Simulation summary

SiO2 in Cmc21, neutral O vacancy (site 1 of 5), 24-atom cell; HSE06; calculated widest DOS gap near the Fermi level EF: 6.782 eV; calculated highest occupied to lowest unoccupied eigenvalue gap: 6.782 eV [observed: undoped SiO2 (quartz, P3121): band gap 9.0 eV (approximate)]
La3AgO6 in P2/m, Lu substituting for La (6-fold site), 1 in 12; HSE06 (remark: doubtful); calculated widest DOS gap near the Fermi level EF: 2.405 eV
cinnabar-type CdTe, Nb_Cd defect, 1 in 12; rVV10 (remark: doubtful: the moment doesn't fit the electron count, so bands are partly filled on this k-mesh); calculated widest DOS gap near the Fermi level EF: 0.232 eV; calculated highest occupied to lowest unoccupied eigenvalue gap: 0.000 eV [observed: undoped CdTe (phase not stated): band gap 1.5 eV (bulk crystal)]
Pb3S2Se in P4/mmm, No. 123, Sn_Pb defect (next to 5 S and 1 Se), 1 in 12; HISS (remark: doubtful: the cells may differ in a second way, such as a distortion that only some of them made, so their differences needn't come from the stated change); calculated widest DOS gap near the Fermi level EF: 0.907 eV; calculated highest occupied to lowest unoccupied eigenvalue gap: 0.907 eV
AlGa3O8Si in Cm, No. 8, P_O defect (site 6 of 8), 1 in 16; HSE06; calculated widest DOS gap near the Fermi level EF: 1.668 eV; calculated highest occupied to lowest unoccupied eigenvalue gap: 1.668 eV; total spin moment ms of the cell: 1 μB; highest spin moment of any atom: 0.437 μB
wurtzite MgSe in P63mc, No. 186, Ag_Mg defect, 1 in 24; HSE06; calculated widest DOS gap near the Fermi level EF: 2.576 eV; calculated highest occupied to lowest unoccupied eigenvalue gap: 0.688 eV; total spin moment ms of the cell: 1 μB; highest spin moment of any atom: 0.344 μB [observed: undoped MgSe (zinc blende, F-43m): band gap 4.05 eV (300 K)]
ordered GaSe0.375S0.625 in P1, No. 1, neutral V_S defect (site 2 of 5), 32-atom cell; HSE06+D3(BJ); calculated widest DOS gap near the Fermi level EF: 0.907 eV; calculated highest occupied to lowest unoccupied eigenvalue gap: 0.907 eV
S2Zr in P63mc, No. 186, Sb_Zr defect, 1 in 8; M11 (remark: doubtful); calculated widest DOS gap near the Fermi level EF: 1.204 eV; total spin moment ms of the cell: 0.500 μB; highest spin moment of any atom: 0.075 μB [observed: undoped S2Zr (P-3m1): band gap 1.7 eV]
ClCsF6 in R-3, No. 148, neutral H_i defect, 24-atom cell; HSE06; calculated widest DOS gap near the Fermi level EF: 2.933 eV; calculated highest occupied to lowest unoccupied eigenvalue gap: 2.933 eV; total spin moment ms of the cell: 1 μB; highest spin moment of any atom: 0.499 μB
half-Heusler GePtTi in F-43m, No. 216; HLE16; calculated widest DOS gap near the Fermi level EF: 0.631 eV; calculated highest occupied to lowest unoccupied eigenvalue gap: 0.631 eV
Ba2CuSi2O7 in C2/c; r2SCAN; calculated widest DOS gap near the Fermi level EF: 2.592 eV; calculated highest occupied to lowest unoccupied eigenvalue gap: 1.122 eV
Mg5Zn3Se8 in Cmm2, Bi substituting for Zn (site 2 of 2), 1 in 6; DD-r2SCANH (remark: doubtful); calculated widest DOS gap near the Fermi level EF: 1.414 eV
B2CoGaO6 in R-3, No. 148; DD-r2SCANH; calculated widest DOS gap near the Fermi level EF: 5.196 eV; calculated highest occupied to lowest unoccupied eigenvalue gap: 5.196 eV
Br6PoRb2 in I4/m, No. 87; CAM-B3LYP; calculated widest DOS gap near the Fermi level EF: 6.146 eV; calculated highest occupied to lowest unoccupied eigenvalue gap: 6.146 eV
β-BiCsS2, Zr_Bi defect, 1 in 8; HSE06; calculated widest DOS gap near the Fermi level EF: 1.444 eV; calculated highest occupied to lowest unoccupied eigenvalue gap: 0.000 eV [observed: undoped BiCsS2 (β, CsSbS2 type, P21/c): band gap 1.43 eV]
Al2Ga3N8Sc3 in P-4, No. 81; HISS; calculated widest DOS gap near the Fermi level EF: 4.666 eV; calculated highest occupied to lowest unoccupied eigenvalue gap: 4.666 eV
CCdN2 in R-3m, No. 166, Ge_N defect, 6.25% Ge; HSE06 (remark: doubtful: the cells may be in different spin or electronic states, so their differences needn't come from the stated change); calculated widest DOS gap near the Fermi level EF: 1.395 eV; calculated highest occupied to lowest unoccupied eigenvalue gap: 0.000 eV
Ge3N4O2Si in P1, No. 1, neutral V_O defect (next to 2 Ge), 30-atom cell; B1WC; calculated widest DOS gap near the Fermi level EF: 4.308 eV; calculated highest occupied to lowest unoccupied eigenvalue gap: 4.308 eV
stannite Cu2CdSnSe4 in I-42m; r2SCANh; calculated widest DOS gap near the Fermi level EF: 0.549 eV; calculated highest occupied to lowest unoccupied eigenvalue gap: 0.492 eV [observed: band gap 0.9 eV (stannite, 298 K)]
MgO6WZn2 in R3, No. 146; RS-DDH; calculated widest DOS gap near the Fermi level EF: 4.667 eV; calculated highest occupied to lowest unoccupied eigenvalue gap: 4.667 eV
Na2AuCoO4 in Amm2; HSE06 (remark: not the ground state); calculated widest DOS gap near the Fermi level EF: 3.177 eV; calculated highest occupied to lowest unoccupied eigenvalue gap: 3.177 eV; highest spin moment of any atom: 1.738 μB
Zr5S2Se8 in P-1; HSE06+D3(BJ); calculated widest DOS gap near the Fermi level EF: 1.072 eV; calculated highest occupied to lowest unoccupied eigenvalue gap: 1.072 eV
cubic BaSnO3 in Pm-3m, As substituting for Sn, 1 in 7; HSE06; calculated widest DOS gap near the Fermi level EF: 1.375 eV; calculated highest occupied to lowest unoccupied eigenvalue gap: 0.000 eV [observed: undoped BaSnO3 (perovskite, Pm-3m): band gap 3.1 eV]
rutile O2Sn in P42/mnm, No. 136, Li_Sn defect, 1 in 8; PBEsol (remark: doubtful: the cell isn't fully relaxed); calculated widest DOS gap near the Fermi level EF: 1.189 eV; calculated highest occupied to lowest unoccupied eigenvalue gap: 0.000 eV [observed: undoped O2Sn (rutile, P42/mnm): band gap 3.8 eV (powder, UV-vis-NIR diffuse reflectance)]
CaMoO6Sr2 in P21/c, No. 14, Ag_Ca defect, 1 in 4; r2SCAN+rVV10; calculated widest DOS gap near the Fermi level EF: 1.163 eV; calculated highest occupied to lowest unoccupied eigenvalue gap: 0.000 eV [observed: undoped CaMoO6Sr2 (P21/c): optical gap 2.7 eV (at room temperature, from the onset of optical absorption)]
GaSb in P42/mnm, No. 136, neutral Ga_Sb defect, 32-atom cell; r2SCAN; calculated widest DOS gap near the Fermi level EF: 0.220 eV; calculated highest occupied to lowest unoccupied eigenvalue gap: 0.000 eV [observed: undoped GaSb (sphalerite, F-43m): band gap 0.72 eV]
MgO7Zn6 in Imm2, No. 44, neutral V_Zn defect (site 2 of 3), 28-atom cell; r2SCAN; calculated widest DOS gap near the Fermi level EF: 1.240 eV; calculated highest occupied to lowest unoccupied eigenvalue gap: 0.000 eV
GaO4V in Pnc2, No. 30; PBEsol+U+SOC; calculated widest DOS gap near the Fermi level EF: 2.147 eV; calculated highest occupied to lowest unoccupied eigenvalue gap: 2.147 eV
AlLa3NiS7 in P63, No. 173, P_S defect (site 3 of 3), 1 in 28; HSE12s (remark: not the ground state; doubtful); calculated widest DOS gap near the Fermi level EF: 1.466 eV
N7NaP4 in C2/c, No. 15, Sn_P defect (site 1 of 2), 1 in 16; PBEsol; calculated widest DOS gap near the Fermi level EF: 3.126 eV; calculated highest occupied to lowest unoccupied eigenvalue gap: 0.517 eV
Tl2HgSiTe4 in I-42m, neutral Hg vacancy, 32-atom cell; HSE06 (remark: doubtful: a hybrid seldom loses a moment, so this one has probably kept a false state from its start); calculated widest DOS gap near the Fermi level EF: 0.818 eV; total spin moment ms of the cell: 0.000 μB; highest spin moment of any atom: 0.000 μB
Ag2NaSe2Tl in P-3m1, No. 164, As_Se defect, 1 in 18; HSE06; calculated widest DOS gap near the Fermi level EF: 0.773 eV; calculated highest occupied to lowest unoccupied eigenvalue gap: 0.000 eV